Calculated properties

Lu2GeSiO7 (Cm), neutral O vacancy defect (VO) (site 1 of 5), 33-atom supercell, elemental reference states by MACE-MPA-0 (machine-learned potential) → defect formation enthalpy ΔH_f 4.31 eV
Ti6Ir7Al16 (Fm-3m), neutral Ir vacancy defect (VIr) (site 1 of 2), 29 atoms per supercell by r²SCAN → electronic density of states near the Fermi level (within about 0.4 eV) 0.439 states/eV per atom
pyrite-type cobalt phosphosulphide, O replacing S (OS), 1 out of 8 by r²SCAN → lattice parameter along the a axis 5.369 Å, avg. dopant–NN distance (4 neighbors) 2.156 Å, volumetric strain based on volume per atom -1.984 %
ThOI2 (R3m), 2D sheet, 4L by HSE06+D3(BJ) → ionization energy 6.35 eV
NbWIr6 (P-6m2), neutral H at an interstitial site (H_i), 24 atoms per supercell by HISS → electronic density of states near the Fermi level (within about 0.4 eV) 0.343 states/eV per atom
Sr2FeNiO6 (Fm-3m), neutral Fe-on-Ni antisite (FeNi), 40 atoms per supercell by HSEsol (remark: doubtful) → M_tot per cell 20 μ_B
Ni3Au2In2 (R-3m), (0001)-oriented surface, d_slab = 13.3 Å by r²SCAN → electronic density of states near the Fermi level (within about 0.2 eV) 0.522 states/eV per atom
HfZrN2 (P-6m2), (11-20)-oriented surface, d_slab = 4.7 Å by GGA-PBEsol → vacuum work function 3.75 eV
CeIrGe3 (I4mm) by optPBE-vdW → largest atomic spin magnetic moment 0.676 μ_B [experimental value: ordered moment 0.62 μB (for Ce, 1.5 K, powder neutron diffraction)]
La4Hf3O12 (R-3) by r²SCAN → formation energy from the elements -3.89 eV atom⁻¹
cubic potassium bismuthate (Pn-3), neutral O vacancy defect (VO) (2-fold site), 60-atom supercell, elemental reference states by HSE (remark: doubtful: it includes the strain energy of another functional's geometry) → defect formation enthalpy ΔH_f 1.75 eV
PdAuSnSb (P3m1), (11-20) surface, 6.3 Å film by SevenNet-l3i5 (machine-learned potential) → specific surface energy 0.51 J m-2